Q: What does PBEsol give for MgAg2Ga5 (Pbam, orthorhombic)?
A: The lattice parameter along the a axis is 5.483 angstrom, the b lattice parameter is 13.11 angstrom and the c lattice constant is 3.884 angstrom.

Task: estimate the r2SCAN result for selenium replacing phosphorus (Se_P) (3-fold site) in CsCdInP2 (C2/m, monoclinic) (1/12 substitution).
Answer: lattice parameter along the a axis 13.99 angstrom, b lattice parameter 4.476 angstrom, c lattice constant 10.21 angstrom, average distance from the impurity site to the 3 nearest atoms 2.799 angstrom and change in average atomic volume 1.765 %

Q: What does r2SCAN give for sodium replacing ruthenium (Na_Ru) in Ru2Al3 (I4/mmm, tetragonal) (1/10 substitution)?
A: The lattice parameter along the a axis is 3.097 angstrom, the c lattice constant is 14.47 angstrom, the average distance from the impurity site to the 14 nearest atoms is 2.870 angstrom and the change in average atomic volume is 2.721 %.

Task: estimate the r2SCAN result for a B dopant on a Cu site in chalcopyrite CuAlSe2 (sublattice concentration 1/8).
Answer: lattice parameter along the a axis 5.629 angstrom, c lattice constant 10.80 angstrom, average distance from the impurity site to the 4 nearest atoms 2.188 angstrom and change in average atomic volume -1.023 %

Q: What does r2SCAN give for arsenic replacing nitrogen (As_N) (site 2 of 2) in anti-bixbyite Zn3N2 (1/16 substitution)?
A: The lattice parameter along the a axis is 9.851 angstrom, the average distance from the impurity site to the 6 nearest atoms is 2.406 angstrom and the change in average atomic volume is 4.229 %.

Task: estimate the r2SCAN result for tungsten replacing tin (W_Sn) in CdSnP2 chalcopyrite (1/8 substitution).
Answer: lattice parameter along the a axis 5.917 angstrom, c lattice constant 11.53 angstrom, average distance from the impurity site to the 4 nearest atoms 2.357 angstrom and change in average atomic volume -1.137 %

Task: estimate the r2SCAN result for RbTlIn2I4 (P2/m).
Answer: lattice parameter along the a axis 8.706 angstrom, b lattice parameter 5.028 angstrom and c lattice constant 8.713 angstrom

Task: estimate the PBEsol result for CuAu5 (P2/m) (remark: doubtful: the k-mesh, or the interpolation on it, may be too coarse).
Answer: lattice parameter along the a axis 3.984 angstrom, b lattice parameter 4.054 angstrom, c lattice constant 6.310 angstrom and mean nearest-neighbour distance 2.780 angstrom

Task: estimate the PBEsol result for Zn2InPN4 (Pmn21, orthorhombic).
Answer: lattice parameter along the a axis 6.375 angstrom, b lattice parameter 5.501 angstrom, c lattice constant 5.226 angstrom, theoretical density 6.027 g/cm³, mean nearest-neighbour distance 1.809 angstrom and mean interatomic distance between phosphorus and its 4 nearest neighbouring atoms 1.664 angstrom

Q: What does r2SCAN give for copper replacing gallium (Cu_Ga) in ordered LaIn0.5Ga0.5 (P4/mmm, tetragonal) (1/8 substitution)?
A: The lattice parameter along the a axis is 3.845 angstrom, the c lattice constant is 7.778 angstrom, the average distance from the impurity site to the 8 nearest atoms is 3.227 angstrom and the change in average atomic volume is -0.375 %.

Q: What does r2SCAN give for vanadium replacing indium in InGaZnO4 (R3m, rhombohedral) (1/4 substitution)?
A: The lattice parameter along the a axis is 3.286 angstrom, the c lattice constant is 25.65 angstrom, the average distance from the impurity site to the 6 nearest atoms is 2.072 angstrom and the change in average atomic volume is -1.938 %.

Task: estimate the r2SCAN result for gold replacing iridium (Au_Ir) in MgScIrNi (F-43m, cubic) (1/8 substitution).
Answer: lattice parameter along the a axis 6.267 angstrom, average distance from the impurity site to the 8 nearest atoms 2.768 angstrom and change in average atomic volume 1.159 %

Task: estimate the PBEsol result for Zn6InGa8 (R-3, rhombohedral).
Answer: lattice parameter along the a axis 8.010 angstrom, c lattice constant 14.10 angstrom, theoretical density 6.770 g/cm³, mean nearest-neighbour distance 2.646 angstrom and shortest interatomic distance d_min 2.611 angstrom

Task: estimate the HSE06 result for nitrogen replacing oxygen (N_O) (site 1 of 2) in Sr3IrO6 (R-3, rhombohedral) (1/24 substitution) (remark: not the ground state).
Answer: lattice parameter along the a axis 9.813 angstrom, c lattice constant 11.43 angstrom, mean dopant–nearest-neighbour distance 1.682 angstrom and change in average atomic volume 0.403 %

Q: What does r2SCAN give for zinc replacing gallium (Zn_Ga) (next to 1 As and 3 Sb) in In5Ga2As3Sb4 (Cm, monoclinic) (1/6 substitution)?
A: The lattice parameter along the a axis is 7.620 angstrom, the b lattice parameter is 4.406 angstrom, the c lattice constant is 25.51 angstrom, the average distance from the impurity site to the 4 nearest atoms is 2.603 angstrom and the change in average atomic volume is -0.429 %.

Task: estimate the r2SCAN result for WMoSn (I4/mmm).
Answer: lattice parameter along the a axis 3.196 angstrom and c lattice constant 21.94 angstrom

Measurements on O2I (P21/c) find a = 8.483, b = 6.696, c = 8.33 Å (diffraction, on the paper's own axes).
Task: estimate the r2SCAN+D3(BJ) result for O2I (P21/c, monoclinic).
Answer: lattice parameter along the a axis 7.742 angstrom, b lattice parameter 6.707 angstrom and c lattice constant 8.314 angstrom

Task: estimate the PBEsol result for zinc replacing gallium (Zn_Ga) in Sr5Ga2Bi (Fmmm, orthorhombic) (1/8 substitution).
Answer: lattice parameter along the a axis 11.96 angstrom, b lattice parameter 12.01 angstrom, c lattice constant 15.43 angstrom, mean dopant–nearest-neighbour distance 2.533 angstrom and change in average atomic volume 0.138 %

Q: What does HSE06 give for lead replacing zinc (Pb_Zn) in wurtzstannite Cu2ZnSiSe4 (1/4 substitution)?
A: The lattice parameter along the a axis is 8.032 angstrom, the b lattice parameter is 6.809 angstrom, the c lattice constant is 6.511 angstrom, the average distance from the impurity site to the 4 nearest atoms is 2.902 angstrom and the change in average atomic volume is 3.383 %.

Q: What does r2SCAN give for Li substituting for Pt (site 2 of 2) in D024 TiPt3 (P63/mmc) (1 in 24)?
A: The lattice parameter along the a axis is 5.539 angstrom, the c lattice constant is 9.038 angstrom and the change in average atomic volume is -0.546 %.

Q: What does r2SCAN give for Pb substituting for Na in Na2CdBr4 (Cmmm) (1 in 8)?
A: The lattice parameter along the a axis is 8.499 angstrom, the b lattice parameter is 11.88 angstrom, the c lattice constant is 4.205 angstrom, the average distance from the impurity site to the 6 nearest atoms is 3.026 angstrom and the change in average atomic volume is 3.368 %.

Q: What does r2SCAN give for zinc replacing indium (Zn_In) (next to 2 In and 10 Ir) in Ir5In3 (Cmmm, orthorhombic) (8.33% Zn-doped)?
A: The lattice parameter along the a axis is 7.428 angstrom, the b lattice parameter is 8.347 angstrom, the c lattice constant is 4.120 angstrom, the average distance from the impurity site to the 12 nearest atoms is 2.774 angstrom and the change in average atomic volume is -1.000 %.

Task: estimate the r2SCAN result for Mg substituting for Al (next to 4 P) in Ga3Al2P4Sb (Cm) (1 in 6).
Answer: lattice parameter along the a axis 13.25 angstrom, b lattice parameter 3.910 angstrom, c lattice constant 9.780 angstrom, average distance from the impurity site to the 4 nearest atoms 2.508 angstrom and change in average atomic volume 0.941 %

Q: What does r2SCAN give for zirconium replacing tungsten (Zr_W) in WCoPt2 (I4/mmm, tetragonal) (1/9 substitution)?
A: The lattice parameter along the a axis is 3.819 angstrom, the c lattice constant is 7.869 angstrom, the average distance from the impurity site to the 12 nearest atoms is 2.805 angstrom and the change in average atomic volume is 1.044 %.

Q: What does r2SCAN give for cadmium replacing zirconium (Cd_Zr) in ferroelectric orthorhombic ZrO2 (12.5% Cd-doped)?
A: The lattice parameter along the a axis is 5.283 angstrom, the b lattice parameter is 5.115 angstrom, the c lattice constant is 5.142 angstrom, the average distance from the impurity site to the 7 nearest atoms is 2.332 angstrom and the change in average atomic volume is 1.613 %.

Task: estimate the r2SCAN result for Te substituting for S in Cd2Hg2SSe3 (P3m1) (1 in 4).
Answer: lattice parameter along the a axis 4.340 angstrom, c lattice constant 14.16 angstrom, average distance from the impurity site to the 4 nearest atoms 2.796 angstrom and change in average atomic volume 1.965 %

Task: estimate the r2SCAN result for B2NP (R3m, rhombohedral).
Answer: lattice parameter along the a axis 2.915 angstrom, c lattice constant 28.54 angstrom, theoretical density 3.159 g/cm³, mean nearest-neighbour distance 1.688 angstrom and shortest interatomic distance d_min 1.537 angstrom

Q: What does HSE06 give for tellurium replacing sulfur (Te_S) in Rb2Zn3S4 (Ibam, orthorhombic) (1/16 substitution)?
A: The lattice parameter along the a axis is 5.847 angstrom, the b lattice parameter is 11.25 angstrom, the c lattice constant is 13.78 angstrom, the average distance from the impurity site to the 3 nearest atoms is 2.658 angstrom and the change in average atomic volume is 2.528 %.

Task: estimate the HSE06 result for Cd substituting for Zn in RbZn2BO3Cl2 (R32) (7.14% Cd).
Answer: lattice parameter along the a axis 4.993 angstrom, c lattice constant 27.94 angstrom, average distance from the impurity site to the 3 nearest atoms 2.161 angstrom and change in average atomic volume 1.080 %

Q: What does r2SCAN give for platinum replacing palladium (Pt_Pd) in Sr6PdNi (P-31c, trigonal) (1/4 substitution)?
A: The lattice parameter along the a axis is 7.369 angstrom, the c lattice constant is 14.35 angstrom, the average distance from the impurity site to the 6 nearest atoms is 3.011 angstrom and the change in average atomic volume is -0.293 %.

Q: What does PBEsol give for Pt3Cu4Al (R3m, rhombohedral)?
A: The lattice parameter along the a axis is 2.711 angstrom and the c lattice constant is 50.26 angstrom.

Task: estimate the r2SCAN result for Sn5Se6 (C2/m, monoclinic).
Answer: lattice parameter along the a axis 7.190 angstrom, b lattice parameter 12.41 angstrom, c lattice constant 7.210 angstrom and conventional-cell β 108.9 °